First-principles data

According to HSE06, CuLiH₂ (space group #115) has a magnetic moment of 0.00 Bohr magnetons per atom. At the Boltzmann equation in r2SCAN level, LaOSe (space group #142) (temperature: 300) shows a directionally averaged lattice thermal conductivity κL at room temperature from the r2SCAN phonon BTE of 2.55 W/(m·K), a lowest principal lattice thermal conductivity at room temperature from the phonon Boltzmann equation with r2SCAN force constants of 1.53 W/(m·K), a ratio of largest to smallest principal lattice thermal conductivity at room temperature from the phonon Boltzmann equation at the r²SCAN level of 2.00, an average phonon linewidth-to-frequency ratio at room temperature from the Boltzmann transport equation with r2SCAN of 3.32 % and a proportion of κL due to wave-like phonon tunnelling at room temperature (Boltzmann equation, r2SCAN) of 13.32 %. According to r²SCAN, the (111) surface of Co5In11 (space group P2/m) has a γ_surf of 0.78 J/m². At the r²SCAN level, the (111) GaCo₄Mn₂Sc surface (space group #123) shows a work function of 4.04 eV. According to HSEsol, Be2VN3 (space group Cmc21) has a calculated Eg (direct) of 3.11 eV, a mass per unit volume of 3.64 g/cm3 and a formation energy ΔEcp relative to the most competing phases of 109 meV atom⁻¹. At the r²SCAN level, ZrGe₂O₆ (space group #136) shows a V/N of 10.5 Å³ per atom. According to OFR2, Fe3Sn (space group P63/mmc) has a formation energy of 0.06 eV per atom. According to r2SCAN+rVV10, SnGeSe₂ (space group #14) (temperature: 300) has a largest eigenvalue of κ_lat (r2SCAN, phonon BTE, T = 300 K) of 2.42 W/(m·K), an average lattice thermal conductivity κL at room temperature without isotope scattering (Boltzmann transport equation, r2SCAN) of 1.61 W/(m·K), a fractional four-phonon contribution to the inverse lifetime of heat-carrying phonons at room temperature from Boltzmann transport theory at the r2SCAN level of 11.5 %, a Λ50 at room temperature (phonon BTE, r2SCAN) of 18.2 nm, a lattice thermal conductivity along the a axis at room temperature from the Boltzmann transport equation with r2SCAN of 1.79 W/(m·K) and a lattice thermal conductivity along the b axis at room temperature (BTE, r2SCAN) of 0.88 W/(m·K). According to r2SCAN+rVV10, InCu₃ (space group #221) has a mass per unit volume of 9.31 g/cm3, a formation energy ΔEcp relative to the most competing phases of 50 meV atom⁻¹, a cohesive energy per atom of 3.75 eV per atom and a Fermi-level density of states of 0.27 per eV per atom. At the r²SCAN level, Cu₇Ni (space group #225) shows a modulus of rigidity (G) of 64 GPa and a Young's modulus E of 170 GPa. At the r²SCAN level, InAlO3 (space group Pna21) shows a V/N of 11.3 Å³ per atom. At the r²SCAN level, Hf2Mn3Ir (space group R-3m) (remark: the magnetic order is undecided) shows a magnetic moment of 0.00 Bohr magnetons per atom. According to r²SCAN, the (010) Sn₅TeS₄ surface (space group #36) has a γ_surf of 0.10 J/m². At the r2SCAN+rVV10 level, C₂F₆ (space group #148) shows a V/N of 11.5 Å³ per atom. At the r²SCAN level, Ta₄Ti₄SrBa₃Na₄O₂₄ (space group #160) shows a r2SCAN electronic dielectric constant of 5.17. At the r²SCAN level, NbTlO₃ (space group #227) shows a calculated energy band gap of 0.61 eV. According to AMSET without the carriers' screening of phonons (r2SCAN's bands fitted to HSE06's, with spin-orbit coupling), TaCuAg₂Te₄ (space group #111) (temperature: 600, bands: hse06, carriers: holes, doping: 19) has an AMSET hole drift mobility at T = 600 K of 61 cm² V⁻¹ s⁻¹, a second-best-axis μp at 600 K computed with AMSET of 74 cm² V⁻¹ s⁻¹, a Fröhlich scattering fraction for holes in the impurity-free crystal at 600 K of 88 %, a Fröhlich scattering rate for holes in the pristine material at 600 K of 37.9 per ps, an AMSET carrier mobility at a p-type doping level of 10¹⁹ cm⁻³ and T = 600 K of 38 cm² V⁻¹ s⁻¹ and a hole conductivity σp from AMSET (10¹⁹ holes/cm³, 600 K) of 61 S/cm. At the r²SCAN level, Gd3Au5O12 (space group C2/c) shows a mass per unit volume of 10.20 g/cm3, a formation energy ΔEcp relative to the most competing phases of 14 meV atom⁻¹ and a cohesive energy per atom of 4.72 eV per atom. At the r²SCAN level, Ni₃Zr₅Hf (space group #69) shows a mass per unit volume of 8.23 g/cm3, a formation energy ΔEcp relative to the most competing phases of 9 meV atom⁻¹, a cohesive energy per atom of 5.72 eV per atom and a Fermi-level density of states of 0.87 per eV per atom. According to r2SCANh, Al₁₁O₁₅N (space group #1) has a magnetic moment of 0.00 Bohr magnetons per atom. According to r²SCAN, MgVO3 (space group R3c) has a V/N of 9.8 Å³ per atom. Experimentally, MgVO3 (Cmmm) has a volume of 13.88 Å³/atom (diffraction). According to HSE06, PaBO4 (space group I41/amd) has a calculated Eg (direct) of 4.38 eV and a calculated band gap with SOC of 4.23 eV. According to r²SCAN, 3C-AlN (temperature: 300, grain: 20) has a phonon thermal conductivity along the c axis at room temperature from r2SCAN Boltzmann transport calculations of 312.79 W/(m·K). In experiments on AlN (P63mc), the thermal conductivity is 170 W/(m K) (packaging material). According to r²SCAN, Zr₄Ba₄RbN₈F (space group #139) has a modulus of rigidity (G) of 33 GPa and a Young's modulus E of 88 GPa. At the linear response in r2SCAN level, SnRhZr (space group #216) shows a λep of 1.13. At the Boltzmann equation in the hybrid HSE06 level, Be₂Ge₅N₈ (space group #31) (temperature: 300) shows a directionally averaged HSE06 κL at room temperature of 49.8 W/(m·K), a smallest eigenvalue of κ_lat (HSE06, phonon BTE, T = 300 K) of 36.41 W/(m·K), a ratio of largest to smallest principal lattice thermal conductivity at room temperature from the phonon Boltzmann equation at the HSE06 level of 1.58, a mean ratio of phonon linewidth to phonon frequency at room temperature from the Boltzmann equation with HSE06 force constants of 0.29 % and a wave-like tunneling fraction of κL at room temperature from the Boltzmann transport equation with HSE06 of 0.40 %. According to Boltzmann transport at a constant relaxation time (r2SCAN's bands fitted to HSE06's, with spin-orbit coupling), Ga₂AuLiTe₄ (space group #121) (temperature: 600, bands: hse06, doping: 19) has a S (p = 10¹⁹ cm⁻³, T = 600 K, constant τ) of 324 uV/K, a hole conductivity effective mass at 600 K and a carrier concentration of 10¹⁹ cm⁻³ of 0.52 m0, a Nv*K* for 10¹⁹ holes/cm³ at T = 600 K of 1.3, a p-type PF_max (600 K, τ = 10 fs) of 22.5 μW/(cm K²), a doping-optimized p-type power factor along the most favorable axis at 600 K for a 10 fs scattering time of 25.7 μW/(cm K²) and a best-to-worst-axis S²σ ratio at 600 K, at the hole concentration that maximizes the best-axis S²σ of 1.5. At the r2SCAN+rVV10 level, ZnCN2 (space group I-4m2) shows a V/N of 12.8 Å³ per atom. When ZnCN2 (I-42d) is measured, the volume is 13.16 Å³/atom (293 K, diffraction). At the r²SCAN level, VRh₂O₆ (space group #136) shows a V/N of 10.2 Å³ per atom. At the r²SCAN level, ScCoI (space group #216) shows a formation energy of 0.11 eV per atom. According to anisotropic Eliashberg theory in r2SCAN, MgAl2 (space group P63/mmc) has a Tc (anisotropic Eliashberg, r2SCAN) of 0.3 K. According to r²SCAN, CdSiP₂ (space group #122) (no spin) has a formation energy of -0.29 eV per atom. As measured, CdSiP2 (I-42d) has a formation enthalpy of -108.8 kJ/mol.